Calculated properties

orthorhombic Mo3Nb2Ti in Amm2
functional: r²SCAN
resistivity ρ at 300 K: 17.2 μΩ-cm

rhombohedral Pt2Nb3Mo3 in R32
functional: r²SCAN
remark: doubtful
resistivity ρ at 300 K: 183.9 μΩ-cm

SrNi2Al9 in P6/mmm
functional: r²SCAN
resistivity ρ at 300 K: 20.0 μΩ-cm

TaTi2W3 in Amm2
functional: PBEsol
resistivity ρ at 300 K: 23.0 μΩ-cm

Cu in Fm-3m, +1.5% biaxial strain in the (110) plane
functional: r²SCAN
resistivity ρ at 300 K: 1.8 μΩ-cm
experiment: unstrained Cu (Fm-3m): resistivity = 1.678 μΩ cm (polycrystal, 293 K, handbook value)

trigonal In2Cu3 in P-3m1
functional: PBEsol
resistivity ρ at 300 K: 6.6 μΩ-cm

VNiGa in I4mm
functional: PBEsol
resistivity ρ at 300 K: 21.6 μΩ-cm

rutile iridium(IV) oxide, +1.5% uniaxial strain along [001]
functional: PBEsol
resistivity ρ at 300 K: 7.9 μΩ-cm
experiment: unstrained IrO2 (P42/mnm): resistivity = 50 μΩ cm (300 K)

rhombohedral ZnAgPdBa in R3m
functional: r²SCAN
resistivity ρ at 300 K: 16.5 μΩ-cm

SrAg2Al3 in P6/mmm
functional: PBEsol
resistivity ρ at 300 K: 11.4 μΩ-cm

Pd2P in Fm-3m
functional: PBEsol
resistivity ρ at 300 K: 22.1 μΩ-cm

hexagonal Al6LuY in P-6m2
functional: r²SCAN
resistivity ρ at 300 K: 16.3 μΩ-cm

MAX-phase GaTi2N
functional: r²SCAN
resistivity ρ at 300 K: 22.0 μΩ-cm

Sr4ZnIn in P4/mmm
functional: PBEsol
resistivity ρ at 300 K: 35.0 μΩ-cm

TiRu2Al3 in P4/mmm, on the lattice of TiCo2Al3
functional: r²SCAN
resistivity ρ at 300 K: 14.0 μΩ-cm

cubic Al2Sc6CN in Fm-3m, +2.4% uniaxial strain along [111]
functional: PBEsol
resistivity ρ at 300 K: 22.9 μΩ-cm